Task: estimate the PET-OMAD-S+D3(BJ) (machine-learned potential) result for delafossite AgInO2 (space group No. 166).
Answer: cell volume per atom 14.4 A^3/atom
Measurements on it find a volume of 14.63 Å³/atom (diffraction).

Task: estimate the GGA-PBEsol result for MgAs2 (space group No. 98).
Answer: cell volume per atom 23.7 A^3/atom

Task: estimate the GGA-PBEsol result for YInOSe2 (space group No. 129).
Answer: cell volume per atom 20.7 A^3/atom

Q: What does GGA-PBEsol give for Sr2PtI (space group No. 11)?
A: The cell volume per atom is 31.5 A^3/atom.

Task: estimate the GGA-PBEsol result for TiS2 (space group C2/m).
Answer: cell volume per atom 18.2 A^3/atom
When TiS2 (P-3m1) is measured, the volume is 19.14 Å³/atom (diffraction).

Task: estimate the LDA result for AgNCO (space group No. 63) (+1.6% biaxial strain in the (010) plane) (remark: doubtful: it relaxed to a cell whose proportions differ from the given one's by over 8%).
Answer: cell volume per atom 14.5 A^3/atom

Task: estimate the HSE result for AuCoO2 (space group No. 166).
Answer: cell volume per atom 10.9 A^3/atom

Q: What does HSE give for WV2SiC4 (space group No. 156)?
A: The cell volume per atom is 11.2 A^3/atom.

Task: estimate the r²SCAN result for NbIrCo (space group No. 194) (at 12 GPa).
Answer: cell volume per atom 13.3 A^3/atom

Task: estimate the GGA-PBEsol result for AlGaSe5 (space group I-4) (at 2 GPa).
Answer: cell volume per atom 22.3 A^3/atom

Task: estimate the TM result for AgAu4Sn (space group No. 216).
Answer: cell volume per atom 19.2 A^3/atom

Q: What does MACE-MPA-0+D3(BJ) (machine-learned potential) give for BaPbZr2O6 (space group No. 44)?
A: The cell volume per atom is 14.8 A^3/atom.

Task: estimate the MACE-MPA-0 (machine-learned potential) result for MgBi4O8 (space group P-1).
Answer: cell volume per atom 15.9 A^3/atom

Q: What does LDA give for Hg3S2Se (space group No. 5)?
A: The cell volume per atom is 21.0 A^3/atom.

Q: What does r²SCAN give for Sn4BN3 (space group No. 221)?
A: The cell volume per atom is 13.9 A^3/atom.

Task: estimate the PET-OMAD-S (machine-learned potential) result for ZrHfO4 (space group I41/a).
Answer: cell volume per atom 11.0 A^3/atom